With rSCAN, we obtain for cubic Cs₂NaYbCl₆ (space group Fm3̄m) ((001) plane strained biaxially by -2.4%) an electron effective mass of 1.19 electron masses.

With r2SCAN, we obtain for orthorhombic Ti₂Cu₇ (space group Fmmm) (at the lattice parameters of Ti₂Co₇) a bulk modulus of 203 GPa.

Calculations on rhombohedral cadmium cyanamide (space group R3̄m) ((0001) plane strained biaxially by -2.4%) with ωB97X yield a calculated smallest direct gap of 8.539 eV.

Calculations on rhombohedral Ag₆AsPO₈ (space group R3) ((101̄0) plane strained biaxially by -1.5%) with CHGNet 0.3.0 (machine-learned potential) yield a volume of 14.5 Å³ per atom.

Calculations on triclinic ordered Si₀.₃₇₅Ge₀.₆₂₅O₂ (space group P1) with HSE06 yield a calculated band gap of 5.91 eV.

Calculations on tetragonal Ti₃NbCoAl₅ (space group P4mm) (-3% strain along [001], no Poisson relaxation) with r2SCAN-L yield a density of states within about 0.2 eV of the Fermi level of 0.748 states/eV per atom.

With vdW-DF-cx, we obtain for orthorhombic Ru₂NiSn₃ (space group Cmmm) a density of states within about 0.2 eV of the Fermi level of 0.662 states/eV per atom.

Calculations on orthorhombic Ti₅Ga (space group Cmmm) with PBEsol yield a formation energy of -0.22 eV per atom.

Calculations on ludlockite PbFe₄As₁₀O₂₂ ((001) plane strained biaxially by +1%) with r2SCAN+rVV10 (remark: not the ground state) yield a lowest optical phonon at the zone centre (negative if imaginary) of 37.18 cm⁻¹.

Calculations on orthorhombic ordered Sn₀.₅Ge₀.₅ (space group Amm2) (uniaxial strain ε = -0.5% along [100]) with LDA yield a volume of 22.1 Å³ per atom.

Calculations on monoclinic In₂B₂PAs₃ (space group Cm) ((010) plane strained biaxially by -1.5%) with r2SCAN yield a lattice constant a of 13.52 Å, a lattice constant b of 3.797 Å, a lattice constant c of 6.653 Å, a density of 5.448 g/cm³, a mean distance to the nearest neighbour of 2.196 Å and a shortest distance from In to its first shell of neighbours of 2.494 Å.

Calculations on Sn2ZnO2Cl2 (space group C2/m) with r2SCAN (remark: doubtful: it includes the strain energy of another functional's geometry) yield a formation energy of -1.41 eV per atom.

Calculations on orthorhombic Ti₃Sn (space group Pmmn) (+2% strain along [001], no Poisson relaxation) with r2SCAN yield a calculated band gap of 0.00 eV.

Calculations on trigonal Zr₄S₂Se₅Te (space group P3m1) ((0001) plane strained biaxially by -1.5%) with r2SCAN+D3(BJ) yield a lattice constant a of 3.719 Å, a lattice constant c of 24.90 Å, a density of 5.299 g/cm³, a mean distance to the nearest neighbour of 2.653 Å, a shortest distance from Te to its first shell of neighbours of 2.893 Å and a longest distance from Te to its first shell of neighbours of 2.893 Å.

With HSE06+D3, we obtain for monoclinic C₁₀H₄N₄S₄ (space group P2₁/c) (pressure: 4 GPa) a lattice constant a of 5.475 Å, a lattice constant b of 5.621 Å, a lattice constant c of 16.07 Å, a density of 2.110 g/cm³, a mean distance to the nearest neighbour of 1.300 Å and a shortest distance from C to its first shell of neighbours of 1.076 Å. In the lab, C10H4N4S4 (P21/c) shows a = 5.814, b = 5.81, c = 17.366 Å (single crystal, 291 K, single-crystal X-ray diffraction, on the paper's own axes).

With PET-OMAD-S (machine-learned potential), we obtain for CsCl-type RuGa ((001) plane strained biaxially by -0.75%) a volume of 13.3 Å³ per atom. Measurements on unstrained RuGa (Pm-3m) find a volume of 13.64 Å³/atom (diffraction).

Calculations on In2ZnN (space group Cmcm) (-1.5% uniaxial strain along [100]) with MACE-MPA-0 (machine-learned potential) yield an energy relative to the unstrained cell of 0.595 meV/atom and a uniaxial stress, positive in tension of -0.730 GPa.

Calculations on Sn3S2Te4 (space group P3m1) with LDA yield a density of states within about 0.2 eV of the Fermi level of 0.449 states/eV per atom.

Calculations on tetragonal MgIn₂GeN₄ (space group I4̄2m) with PET-OMat-S (machine-learned potential) yield a formation energy of -0.27 eV per atom.

With SCAN+rVV10, we obtain for Sn3SbO4F3 (space group R3) (remark: doubtful: it includes the strain energy of another functional's geometry) a formation energy of -1.78 eV per atom.

With HSE06, we obtain for orthorhombic Ag₆Cu₂Zn (space group Fmmm) a calculated band gap of 0.00 eV.

With r2SCAN, we obtain for δ-Pd₂Al₃ (shear strain of +2.25% between the [0001] and [112̄0] directions) a mean distance to the nearest neighbour of 2.529 Å, a shortest distance from Pd to its first shell of neighbours of 2.521 Å and a longest distance from Pd to its first shell of neighbours of 2.938 Å.

Calculations on Cs2Li4ReO6 (space group P-3m1) with TASK yield a largest spin moment on one atom of 0.844 μB.

With GFN1-xTB (tight binding), we obtain for monoclinic NbW₂S₅Te (space group Cm) ((010) plane strained biaxially by -1%) a volume of 17.0 Å³ per atom.